Simulation summary

With r2SCAN, we obtain for La$_{4}$AuGeN (Cmcm) a spectral reflectance R(λ) at 450 nm of 43 %, a spectral reflectance R(λ) at 550 nm of 43 %, a spectral reflectance R(λ) at 633 nm of 47 % and a spectral reflectance R(λ) at 650 nm of 48 %.
Calculations on Sr$_{5}$Rh$_{2}$Ag$_{2}$ (Cmce) with r2SCAN yield a mean atoms-in-molecules (AIM) charge on Sr of 1.24 e, a mean atoms-in-molecules (AIM) charge on Rh of -1.83 e and a mean atoms-in-molecules (AIM) charge on Ag of -1.26 e.
Calculations on Ba$_{6}$RhIr (C2/m) with r²SCAN+rVV10 yield a Rh-site V$_{zz}$ of 1.68 ×10²¹ V/m² and an asymmetry parameter of the electric field gradient at Rh of 0.49.
With r2SCAN, we obtain for V$_{2}$Ni$_{9}$Cu (P4/mmm) a volume dependence of the magnetic moment, ∂ln m/∂ln V of 4.84 and a hydrostatic bulk modulus of 228 GPa.
Calculations on KVCl$_{4}$ (I4$_{1}$/amd) with r²SCAN+U+rVV10 yield a m$_{e}$* in the ab plane of 10 m₀ and a m$_{e}$*[001] of 2.2 m₀.
With r2SCAN, we obtain for Y$_{2}$ScCu$_{4}$Ge$_{2}$Si$_{2}$ (Immm) a CIELAB lightness L* of 74, an a* (CIELAB colour) of 3, a b* value of 0.00 and a C* value in CIELAB color space of 3.
Calculations on TiTa2Rh9 (P4/mmm) with r2SCAN yield a N(E$_{F}$) including spin-orbit coupling of 0.52 per eV per atom and a cohesive energy with SOC of 6.24 eV/atom.
With r2SCAN, we obtain for Ac$_{2}$HgOsO$_{8}$ (C2/m) an average QTAIM atomic volume of Hg of 24.5 Å^3, an average QTAIM atomic volume of Ac of 21.8 Å^3, an average QTAIM atomic volume of Os of 8.8 Å^3 and an average QTAIM atomic volume of O of 14.4 Å^3.
Calculations on Na$_{2}$CaP$_{2}$S$_{6}$·8H$_{2}$O (C2/c) with HSE06 yield a calculated E$_{g}$ of 4.48 eV.
With r2SCAN, we obtain for TiIr$_{4}$Al$_{3}$ (I4/mmm) an interband part of Im ε(ω) at a photon energy of 3 eV of 17 and an interband part of Im ε(ω) at a photon energy of 5 eV of 11.
With r2SCAN, we obtain for yttrium(III) selenite (P6$_{3}$/m) an Y-site V$_{zz}$ of -1.53 ×10²¹ V/m², an asymmetry parameter of the electric field gradient at Y of 0.00, a Se-site V$_{zz}$ of -36.5 ×10²¹ V/m² and an asymmetry parameter of the electric field gradient at Se of 0.04.
With r2SCAN, we obtain for Ba$_{2}$OsN$_{4}$ (P2$_{1}$/m) a calculated minimum direct energy gap of 2.51 eV and a calculated band gap in the presence of spin-orbit coupling of 2.44 eV.
With r²SCAN+rVV10, we obtain for Y$_{8}$Ge$_{3}$SbTe$_{4}$ (R$\bar{3}$m) an interband part of Im ε(ω) at a photon energy of 3 eV of 8.1 and an interband part of Im ε(ω) at a photon energy of 5 eV of 11.
With r²SCAN+U, we obtain for KNiPuF$_{6}$ (P312) a mean atomic volume of 17.7 Å3/atom.
With r2SCAN, we obtain for YSc2In (I-4m2) a magnetization M of 0.51 μB/atom.
Calculations on W2Fe (I4/mcm) with r2SCAN yield an average QTAIM atomic volume of W of 15.4 Å^3 and an average QTAIM atomic volume of Fe of 11.4 Å^3.
With r2SCAN, we obtain for Fe5Ni5Cu2 (C2/m) a distance between the nearest iron and nickel atoms of 2.48 Å and a distance between the nearest nickel and copper atoms of 2.50 Å.
Calculations on CuPdRh$_{2}$O$_{6}$ (Cmmm) with r²SCAN+U yield an on-site magnetic moment m_Cu of 0.67 μ_B, an on-site magnetic moment m_Pd of 0.11 μ_B and an on-site magnetic moment m_Rh of 0.36 μ_B.
Calculations on Sr$_{2}$Zn$_{3}$In$_{4}$Sn (P$\bar{4}$m2) with r2SCAN yield an electronic DOS at the Fermi energy of 0.25 per eV per atom.
With r2SCAN, we obtain for La3ScMg (C2/m) a magnetization M of 0.04 μB/atom.
When (NH4)(N3) (Pmna) is measured, the formation enthalpy is 112.1 kJ/mol (thermochemical measurement). Calculations on ammonium azide (Pmna) with r²SCAN+rVV10 yield a formation energy per atom of -0.08 eV/atom.
Calculations on Mg$_{3}$Pt$_{3}$In$_{2}$ (P6$_{3}$/mcm) with r2SCAN yield an interband part of Im ε(ω) at a photon energy of 3 eV of 7.8 and an interband part of Im ε(ω) at a photon energy of 5 eV of 4.6.
Calculations on YSc$_{2}$Ru (P4/mmm) with r2SCAN yield an interband part of Im ε(ω) at a photon energy of 0.5 eV of 44, an interband part of Im ε(ω) at a photon energy of 0.75 eV of 43, an interband part of Im ε(ω) at a photon energy of 1 eV of 34, an interband part of Im ε(ω) at a photon energy of 1.25 eV of 30, an interband part of Im ε(ω) at a photon energy of 1.5 eV of 22 and an interband part of Im ε(ω) at a photon energy of 2 eV of 16.
Calculations on Rb$_{2}$SnAs$_{2}$ (Ibam) with r²SCAN+rVV10 yield an As-site V$_{zz}$ of -20.9 ×10²¹ V/m², an asymmetry parameter of the electric field gradient at As of 0.59, an absolute value of eQV_zz/h at the arsenic nucleus of 157 MHz and a highest ν$_{NQR}$(As) of 83.1 MHz.
Calculations on Ca$_{2}$YMgSe$_{4}$ (P2/m) with r2SCAN yield an elastic stiffness constant C$_{11}$ of 110 GPa, an elastic stiffness constant C$_{12}$ of 34.3 GPa, an elastic stiffness constant C$_{13}$ of 41.3 GPa, an elastic stiffness constant C$_{22}$ of 112 GPa, an elastic stiffness constant C$_{23}$ of 41.6 GPa and an elastic stiffness constant C$_{33}$ of 101 GPa.
Calculations on Cs2LiAg3F12 (R-3) with HSE06 yield a calculated minimum direct energy gap of 3.66 eV and a calculated band gap in the presence of spin-orbit coupling of 3.61 eV.
Calculations on TiNb$_{2}$Al$_{2}$ (P4/mbm) with r2SCAN yield an interband part of Im ε(ω) at a photon energy of 0.5 eV of 29, an interband part of Im ε(ω) at a photon energy of 0.75 eV of 31, an interband part of Im ε(ω) at a photon energy of 1 eV of 24, an interband part of Im ε(ω) at a photon energy of 1.25 eV of 23, an interband part of Im ε(ω) at a photon energy of 1.5 eV of 20 and an interband part of Im ε(ω) at a photon energy of 2 eV of 17.
Calculations on Eu2PdZn (Pmc21) with r2SCAN yield a Pd-site V$_{zz}$ of 5.83 ×10²¹ V/m², an asymmetry parameter of the electric field gradient at Pd of 0.83, an absolute value of eQV_zz/h at the palladium nucleus of 93.0 MHz, a highest ν$_{NQR}$(Pd) of 25.3 MHz, a Zn-site V$_{zz}$ of 4.48 ×10²¹ V/m² and an asymmetry parameter of the electric field gradient at Zn of 0.76.
In experiments on LaNb3O9 (perovskite), the band gap is 3.22 eV. With GW (G0W0@r²SCAN), we obtain for LaNb$_{3}$O$_{9}$ (P2$_{1}$/m) a calculated minimum direct energy gap of 4.12 eV, a quasiparticle residue at the top of the valence band of 0.73, a quasiparticle renormalization factor Z at the CBM of 0.78, a calculated band gap in the presence of spin-orbit coupling of 4.08 eV and a calculated minimum vertical band gap in the presence of SOC of 4.12 eV.
Calculations on Mg$_{7}$In$_{4}$ (P$\bar{6}$m2) with r2SCAN yield a CIELAB lightness L* of 91, an a* (CIELAB colour) of 0.00, a b* value of -1 and a C* value in CIELAB color space of 1.
Calculations on Y$_{2}$Co$_{17}$C (C2/m) with r2SCAN yield a mean atomic volume of 12.2 Å3/atom.
Calculations on RbGd(SO$_{4}$)$_{2}$ (P2/c) with r2SCAN yield a mean Gd spin magnetic moment including the spin polarization it induces of 7 μ_B.